{"compound": "ordered MnSe0.25Te0.75", "space_group": "P4mm, No. 99", "method": "vdW-DF-cx", "remark": "not the ground state", "mean atomic volume [Å³/atom]": 20.6}
{"compound": "MnBO3", "space_group": "C2/c, No. 15", "method": "PBE+U", "lattice parameter along the a axis [Å]": 8.340, "unit-cell parameter b [Å]": 4.594, "c-axis length [Å]": 5.919, "∠(a, c) of the conventional cell [deg]": 122.8}
{"compound": "WTiO4 (tungsten titanium oxide)", "space_group": "Cmmm, No. 65", "system": "+2.4% uniaxial strain along [001]", "method": "PET-OMat-S (machine-learned potential)", "remark": "doubtful: it relaxed to a cell whose proportions differ from the given one's by over 8%", "mean atomic volume [Å³/atom]": 11.6}
{"compound": "SrZn2N2 (strontium zinc nitride)", "space_group": "P2/m, No. 10", "method": "rev-vdW-DF2", "mean atomic volume [Å³/atom]": 15.0}
{"compound": "CaPd5", "space_group": "P6/mmm", "method": "DFT (PBEsol)", "mean atomic volume [Å³/atom]": 17.5, "measured": "volume 16.15 Å³/atom (diffraction)"}
{"compound": "LiAg7 intermetallic", "space_group": "Fm-3m, No. 225", "system": "-1.6% uniaxial strain along [110]", "method": "RPBE", "electronic density of states near the Fermi level (within about 0.2 eV) [states/eV per atom]": 0.271}
{"compound": "Ga5AlP6 (gallium aluminum phosphide)", "space_group": "Pm, No. 6", "method": "WC", "calculated energy band gap [eV]": 1.53}
{"compound": "ordered Ta0.5Nb0.5Co3", "space_group": "P4/mmm, No. 123", "method": "SevenNet-0 (machine-learned potential)", "remark": "without LO-TO splitting", "highest Γ-point phonon frequency [1/cm]": 205}
{"compound": "Zr5TiN6", "space_group": "Pmmm", "system": "-3% biaxial strain in the (001) plane", "method": "DFT (PBE)", "calculated energy band gap [eV]": 0.00}
{"compound": "MgS (magnesium sulfide)", "space_group": "P63mc, No. 186", "method": "DFT (PBEsol)", "calculated lowest direct band-gap energy E_dir [eV]": 3.317}
{"compound": "Sn5Si", "space_group": "P-3m1", "method": "r2SCAN meta-GGA", "shear modulus (VRH average) [GPa]": 28.43, "isotropic Young's modulus in the Voigt–Reuss–Hill (VRH) scheme [GPa]": 71.14, "stiffness matrix element C11 [GPa]": 91.35, "stiffness matrix element C12 [GPa]": 28.46, "stiffness matrix element C13 [GPa]": 22.70, "stiffness matrix element C33 [GPa]": 98.36}
{"compound": "cubic perovskite CsPbBr3", "system": "+2.4% uniaxial strain along [110]", "method": "revPBE", "directional harmonic mean hole mass ⟨1/mh*⟩⁻¹ [m₀]": 0.190, "measured": "unstrained CsPbBr3 (Pnma): hole mass 0.26 m_e (angle-resolved photoelectron spectroscopy)"}
{"compound": "HfTi3Si3Ge", "space_group": "Pm", "method": "DFT (PBE)", "remark": "doubtful: it includes the strain energy of another functional's geometry", "formation energy from the elements [eV per atom]": -0.71}
{"compound": "Bi2FeGaO6", "space_group": "R3", "method": "DFT (PBEsol)", "formation energy from the elements [eV per atom]": -1.43}
{"compound": "ZnAl2S4 (zinc aluminum sulfide)", "system": "2D form", "method": "revPBE", "remark": "without LO-TO splitting", "highest Γ-point phonon frequency [1/cm]": 562}
{"compound": "tetragonal ZrO2", "method": "DFT-LDA", "remark": "doubtful", "mean nearest-neighbour distance [Å]": 2.069}